First-principles data

PBE+D3 gives P substituting for C in a sheet of C (5.56% P) (remark: doubtful) an electron affinity of 4.44 eV.
PBE+D3(BJ) gives the neutral nitrogen vacancy (site 5 of 8) in Ge3Si3N8 (Pm) (28 atoms per supercell) (remark: doubtful) a net spin moment of the cell of 0.369 μB and a largest spin moment on one atom of 0.044 μB.
PW91 gives Mg5ZnO6 (1 0 0) (C2/m) (4.5 Å slab) an ionization potential of 3.61 eV.
PBEsol gives the (1 1 0) face of indium phosphide (InP) (16.9 Å slab) (remark: doubtful: it includes the strain energy of another functional's geometry) a surface energy of 0.67 J/m². Experiment gives the (110) surface of InP (F-43m) a surface energy of 0.86 J/m² (single crystal, (110) face, indentation bend fracture).
PBE gives Ruddlesden-Popper barium orthostannate (0 0 1) (I4/mmm) (13.3 Å slab) a calculated band gap of 2.28 eV.
HSEsol predicts that chalcopyrite magnesium silicon arsenide has a calculated band gap of 1.77 eV. Experimentally, it has a band gap of 1.83 eV.
r2SCAN+rVV10 predicts that GeSiN2O (1 0 0) (P2_1) (4.8 Å slab) has an electron affinity of 3.90 eV.
PBEsol gives TaW2 (0 1 0) (Fmmm) (11.5 Å slab) (remark: doubtful: it includes the strain energy of another functional's geometry) a surface energy of 3.31 J/m².
PBEsol gives a nanosheet of Ga4TeSeS2 (remark: doubtful) an electron affinity of 4.19 eV.
PBEsol gives the neutral tungsten vacancy in a sheet of WSeTe (36 atoms per supercell) (remark: doubtful) a work function of 4.88 eV.
LDA predicts that NiAl5 (1 0 0) (C2/m) (13.3 Å slab) has a surface energy of 0.94 J/m².
HSE06@PBE gives a thin (0001)-oriented layer of silicon nitride (Si3N4) (thickness ≈ 7 Å, Sb substituted for the outermost N) an ionization potential of 5.71 eV.
HSE06@PBE predicts that LiBGeO4 (1 0 0) (I-4) (11.4 Å slab) has an electron affinity of 3.40 eV.
PET-OMat-S (machine-learned potential) predicts that a titanium-on-scandium substitution in ScIn3O6 (R3) (1 in every 4 substituted) has a substitution energy of 1.15 eV.
PBEsol predicts that NiAu (0 0 1) (C2/m) (8.6 Å slab) has a work function of 5.29 eV.
vdW-DF-C09 predicts that the (100) surface of Co2AgCu4 (C2/m) (5.3 Å film) has a density of states within about 0.2 eV of the Fermi level of 0.752 states/eV per atom, a spin polarisation near the Fermi level of -53.54 % and a largest spin moment on one atom of 1.758 μB.
PBE predicts that PtCoNi2Al4 (P4mm) has a net moment of 0.06 μB per atom.
rev-vdW-DF2 gives rhombohedral chromium(III) chloride (R-3) a largest spin moment on one atom of 2.842 μB. In the lab, CrCl3 (R-3) shows an ordered moment of 2.86 μB (for Cr, at 5.5 K, by neutron diffraction, on a single crystal).
PBE+D3(BJ) gives MgSn5O6 (Pm) a volume of 17.5 Å³ per atom.
PBE predicts that AlIn2GaO6 (R3) (remark: doubtful: it includes the strain energy of another functional's geometry) has an energy of mixing from In3GaO6 and Al3GaO6 in the R3 structure of 25.74 meV/atom.
CHGNet 0.3.0 (machine-learned potential) predicts that the (100) surface of rutile VO2 (P42/mnm) (4.5 Å film) has a surface energy of 0.50 J/m².
PBEsol gives TlAl (R-3m) a lattice constant a of 3.256 Å, a density of 8.318 g/cm³, a mean distance to the nearest neighbour of 3.140 Å and a mean distance from Tl to its 12 nearest neighbours of 3.198 Å.
PBE predicts that the (100) surface of Ru2GeSi (P21) (4.8 Å film) has a surface energy of 1.66 J/m².
r2SCAN predicts that the neutral molybdenum vacancy in VMoN2 (P6_3/mmc) (32 atoms per supercell) has a density of states within about 0.4 eV of the Fermi level of 0.483 states/eV per atom.
r2SCAN predicts that the neutral tellurium vacancy (site 4 of 6) in a sheet of ScBiSb2Te6 (20 atoms per supercell) (remark: doubtful) has an electron affinity of 4.57 eV.
PET-OMAD-S (machine-learned potential) gives TiTaAl4 (Amm2) a bulk modulus of 122 GPa.
PBE gives cubic lanthanum trihydride (1 1 0) (11.8 Å slab) a distance between the film's outermost nuclei of 10.39 Å and a shortest distance between two atoms of 2.255 Å.
PBE predicts that a (110) film of MnNi2Si (about 8 Å thick, with Be for the outermost Mn) has a work function of 5.01 eV.
PBEsol gives a neutral phosphorus-on-antimony antisite in In3P2Sb (P3m1) (24 atoms per supercell) a mean outward shift of the defect site's first shell of neighbours of -0.179 Å and a largest shift of a host atom of 0.220 Å.
PBE predicts that a phosphorus-on-silicon substitution (site 4 of 9) in GeSi9 (R3m) (1 in every 27 substituted) has a substitution energy of 0.35 eV.
LDA gives a neutral O vacancy in NbOI2 (P1) (32-atom cell) (remark: doubtful) a net spin moment of the cell of 0.000 μB.
PBE gives CoAl3 (P4/mmm) a volume of 14.2 Å³ per atom.